First-principles data

HSE06 predicts that BaAu3Ga2 (P6/mmm) has a volume of 21.8 Å³ per atom.

optPBE-vdW gives Ca2MgNAs (P4/mmm) a volume of 19.5 Å³ per atom.

PET-OMAD-S (machine-learned potential) gives Li2HgSnTe4 (I-42m) a volume of 32.0 Å³ per atom.

GFN1-xTB (tight binding) predicts that SnSi3 (P3m1) has a volume of 24.1 Å³ per atom.

r²SCAN+rVV10 predicts that Pb2SnSeTe2 (Imm2) has a volume of 31.6 Å³ per atom.

HSE06 gives Ge3Si2C3 (Fmm2) a volume of 13.3 Å³ per atom.

r2SCAN predicts that Na3Br2Cl (Cmcm) has a volume of 25.0 Å³ per atom.

TPSSh gives ordered Mg0.5Zn0.25Cd0.25O (I-4) a volume of 13.0 Å³ per atom.

r2SCAN predicts that TiTa3 (P4/nmm) has a volume of 17.8 Å³ per atom.

HISS predicts that Zr2Co2NiPd (C2/m) has a volume of 14.4 Å³ per atom.

PET-OMAD-S+D3(BJ) (machine-learned potential) gives ordered Zn1.5Cd0.5OS (C2) (+1% biaxial strain in the (001) plane) a volume of 15.9 Å³ per atom.

mBEEF predicts that Mg3Pt3Ge (R-3m) has a volume of 16.7 Å³ per atom.

TM predicts that rutile hafnium oxide has a volume of 12.5 Å³ per atom. When HfO2 (P21/c) is measured, the volume is 11.53 Å³/atom (diffraction).

HSE06+D3(BJ) gives ZrOHI (R-3m) a volume of 15.0 Å³ per atom.

r2SCAN predicts that Ga2Al3N3P2 (R3m) (at 2.5 GPa) has a volume of 14.0 Å³ per atom.

PET-OMAD-S (machine-learned potential) predicts that Nb4Mo (I4/m) (+1% biaxial strain in the (001) plane) has a volume of 17.2 Å³ per atom.